Measurements on Fe2TeO6 (P42/mnm) find an ordered moment of 4.19 μB (powder, for Fe, 4.2 K, neutron diffraction). r2SCAN+rVV10 predicts that Fe2TeO6 in P321, No. 150 has a maximum local moment m_max of 3.86 μB, a net magnetization of 0.00 T and an energy of the lowest non-ferromagnetic order relative to the ferromagnetic state of -171.2 meV per magnetic atom.